Na2CdPb (F-43m): theory against experiment

Lattice constant a. Calculations give 7.366 Å with r2SCAN meta-GGA, 7.506 Å with GGA-PBE and 7.344 Å with GGA-PBEsol. Measurements give 7.39 Å (diffraction).

Volume. Calculations give 24.87 Å³/atom with PET-MAD-S 1.6 (machine-learned potential), 25.09 Å³/atom with r2SCAN+SOC, 22.84 Å³/atom with DFT-LDA, 24.68 Å³/atom with r2SCAN+rVV10, 24.5 Å³/atom with PBE+D3(BJ), 27.5 Å³/atom with revPBE, 26.54 Å³/atom with PET-OMat-S (machine-learned potential), 24.64 Å³/atom with GGA-PBEsol, 25.02 Å³/atom with r2SCAN meta-GGA, 24.91 Å³/atom with WC, 26.8 Å³/atom with LAK, 26.43 Å³/atom with GGA-PBE, 24.77 Å³/atom with PET-OMAD-S (machine-learned potential) and 26.63 Å³/atom with PBE+SOC. Measurements give 25.22 Å³/atom (diffraction).